| Crystal | Space group | Case | experimental value | Method | Remark | Result |
|---|---|---|---|---|---|---|
| rubidium copper trichloride (RbCuCl<sub>3</sub>) | I4/mmm | - | RbCuCl3 (Pbcn): volume 25.63 Å³/atom (diffraction) | MACE-MPA-0 (machine-learned potential) | - | V/N 26.0 Å³ per atom |
| Hf3S4Te2 | P-3m1 | neutral S vacancy (site 2 of 2), 36-atom cell | - | rVV10 | - | DOS near E<sub>F</sub> (about ±0.4 eV) 0.376 states/eV per atom |
| AsP3 | Pm | sheet, 2 layers | - | HSE12 | doubtful | CBM depth below vacuum 3.82 eV |
| Ba<sub>2</sub>MgAs<sub>2</sub> | Cmc2<sub>1</sub> | (100) surface, film thickness 6.8 Å | - | SCAN+rVV10 | - | E<sub>vac</sub> − E<sub>VBM</sub> 3.29 eV |
| ordered In<sub>0.75</sub>Ga<sub>0.125</sub>Al<sub>0.125</sub>N | Pm | neutral missing N atom (site 1 of 8), 32-atom supercell | - | r2SCAN | - | largest displacement magnitude among host-lattice atoms 0.197 Å |
| Co<sub>8</sub>BC<sub>3</sub> | C2/m | - | - | PBEsol+SOC | - | magnetization M 0.18 μB/atom |
| Ba<sub>3</sub>Au<sub>4</sub>Cu<sub>2</sub> | C2/m | - | - | PBEsol | - | DOS near E<sub>F</sub> (about ±0.4 eV) 0.412 states/eV per atom |
| MgZnO2 | Pna21 | (100) surface, 14.1 Å film | - | BEEF-vdW | - | E<sub>vac</sub> − E<sub>VBM</sub> 5.81 eV |
| Cu6BiO8 | Fm-3m | neutral C interstitial, 30-atom cell | - | r²SCAN-L | - | DOS near E<sub>F</sub> (about ±0.4 eV) 0.486 states/eV per atom |
| BaYZn2Ge2 | P-3m1 | - | - | PBEsol | - | enthalpy of formation -0.61 eV atom⁻¹ |
| delafossite LaCuO2 | R-3m | Cr substituting for Cu, 1 in 8 | - | HSE06 | - | ΔE<sub>sub</sub> -0.16 eV |
| Zr<sub>4</sub>SnC<sub>2</sub>As | P-6m2 | As-site Si, substitution level 1/4 | - | PBEsol | - | ΔE<sub>sub</sub> 1.27 eV |